Computed values

Magnéli phase tetratitanium heptoxide by HSEsol => theoretical smallest direct gap 1.37 eV
cadmoselite (cadmium selenide), using the r2SCAN-rVV10 relaxed structure by DD-r²SCANH with spin-orbit coupling => theoretical smallest direct gap 1.84 eV [experiment: band gap = 1.74 eV (α, 298 K)]
orthorhombic LaInO3 [Pnma] by AM05 => theoretical smallest direct gap 2.92 eV
hexagonal InGaO3 [P63/mmc] by PBE0 => theoretical smallest direct gap 4.23 eV [experiment: InGaO3 (β-Ga2O3 type, C2/m): band gap = 3.3 eV (approximate)]
hexagonal lanthanum bromide [P63/m] by revPBE => theoretical smallest direct gap 2.91 eV [experiment: band gap = 5.9 eV]
Nowotny–Juza lithium zinc nitride, at the r²SCAN equilibrium geometry by G₀W₀@r²SCAN, plus r²SCAN's shift by spin-orbit coupling => theoretical smallest direct gap 1.99 eV [experiment: band gap = 1.98 eV (photoacoustic spectroscopy)]
paraelectric antimony sulfoiodide by r²SCAN, corrected for spin-orbit coupling => theoretical smallest direct gap 1.86 eV [experiment: smallest direct gap = 1.88 eV (paraelectric, along c, 298 K, E parallel to c, absorption edge)]
YCsTe3O8 [R-3], at the r²SCAN equilibrium geometry by PBE0 => theoretical smallest direct gap 5.46 eV
InLa4SbS9 [P41212] by DFT (LDA) => theoretical smallest direct gap 2.08 eV [experiment: optical gap = 2.07 eV]
alpha-tellurium dioxide, at the r²SCAN equilibrium geometry by DD-r²SCANH with spin-orbit coupling => theoretical smallest direct gap 4.76 eV [experiment: smallest direct gap = 3.79 eV (alpha-TeO2 (paratellurite), powder, diffuse reflectance spectroscopy)]
marcasite-type osmium diantimonide by vdW-DF-cx => theoretical smallest direct gap 0.78 eV
Li2SO4·H2O [P21], at the r²SCAN equilibrium geometry by G₀W₀@HSE06 => theoretical smallest direct gap 10.24 eV
Sb5O7I [P21/c] by PBE0 => theoretical smallest direct gap 4.43 eV [experiment: optical gap = 3.3 eV (2MC, single crystal, 298 K, optical absorption edge)]
Pb2V2O11Se2 [P-1] by r²SCAN+rVV10 => theoretical smallest direct gap 2.64 eV
FeOCl [Pmmn] by BLYP (remark: it relaxed far from the starting structure) => theoretical smallest direct gap 0.39 eV
BiKSe2 [R-3m], using the r2SCAN-rVV10 relaxed structure by DFT-HSE06 => theoretical smallest direct gap 2.10 eV [experiment: BiKSe2 (alloy, Fm-3m): band gap = 0.84 eV (diffuse reflectance)]
CsSmCdSe3 [Cmcm], on the r2SCAN+rVV10 structure by G₀W₀@HSE06 (remark: 4f levels left out) => theoretical smallest direct gap 3.81 eV [experiment: band gap = 2.47 eV (single crystal, (010) face)]
phenakite (beryllium silicate) by DFT-r2SCAN => theoretical smallest direct gap 6.74 eV [experiment: band gap = 8.5 eV (single crystal, 300 K, estimate from VUV reflection and luminescence excitation spectra)]
Ta2Tl4S11 [P-1] by r²SCAN+D4 => theoretical smallest direct gap 1.72 eV
Zn2EuP2 [P-3m1] by HSEsol => theoretical smallest direct gap 1.19 eV
bismuth thiophosphate [Ibca], using the r2SCAN-rVV10 relaxed structure by r²SCAN0 => theoretical smallest direct gap 3.14 eV
cotunnite-type SnCl2 [Pnma], on the r2SCAN+rVV10 structure by r²SCAN0 => theoretical smallest direct gap 5.11 eV [experiment: band gap = 3.9 eV]
wolframite-type manganese molybdate by PBE0 => theoretical smallest direct gap 3.70 eV
Ba2In2Se5 [Pbca], on the r2SCAN+rVV10 structure by TASK => theoretical smallest direct gap 2.70 eV